Calculated properties

According to PET-OMat-S (machine-learned potential), Co2Ta in Fd-3m, no. 227 ((111) in-plane biaxial strain of +1%) has a cell volume per atom of 12.8 Å3/atom. In experiments on unstrained Co2Ta (Fd-3m), the volume is 12.59 Å³/atom (diffraction).